Simulation summary

vdW-DF-cx run on orthorhombic KNa2S3 in Amm2, #38, +1.5% strain applied along the [100] axis finished: calculated E_g (direct) = 1.575 eV
HSE06@PBE run on w-boron nitride, -3% (10-10) biaxial strain, out-of-plane dimension fixed finished: calculated E_g (direct) = 9.697 eV; vs experiment: BN (hexagonal (layered), P63/mmc): smallest direct gap = 6.42 eV (film, 300 K, photocurrent excitation spectroscopy)
GW (G0W0 from PBE) run on CdI2-type hafnium(IV) selenide, +4.5% shear deformation between [11-20] and [0001] finished: calculated E_g (direct) = 2.022 eV; vs experiment: unstrained HfSe2 (1T, P-3m1): smallest direct gap = 2.02 eV (reflectivity)
HSEsol run on GeIn3SbSe7 in P3m1 finished: calculated E_g (direct) = 0.961 eV
PBE0 run on rhombohedral TiMg2SiO6 in R3, #146 finished: calculated E_g (direct) = 5.955 eV
GGA-PBE run on tungsten(IV) selenide, nanosheet finished: calculated E_g (direct) = 1.556 eV
GW (G0W0 from PBE) run on rhombohedral Al2PAs in R3m, #160, -1.5% strain applied along the [1-100] axis finished: calculated E_g (direct) = 2.897 eV
mBJ run on trigonal ZnPbSeTe in P3m1, #156 finished: calculated E_g (direct) = 1.861 eV
HSE06@PBE run on orthorhombic ZnMg3S3Se in Pmm2, #25 finished: calculated E_g (direct) = 3.653 eV
GGA-PBEsol run on orthorhombic Ti2SrPbO6 in Amm2, #38, using the BaSrTi2O6 cell parameters finished: calculated E_g (direct) = 2.513 eV
HSE06@PBE run on tetragonal AlGaSb2 in P-4m2, #115 finished: calculated E_g (direct) = 1.140 eV
GGA-PBE run on GaAl2N3 in Pm, +1% uniaxial strain along [010], other dimensions held finished: calculated E_g (direct) = 2.934 eV; vs experiment: GaAl2N3 (alloy, P63mc): band gap = 4.87 eV (film, optical transmittance and reflectance)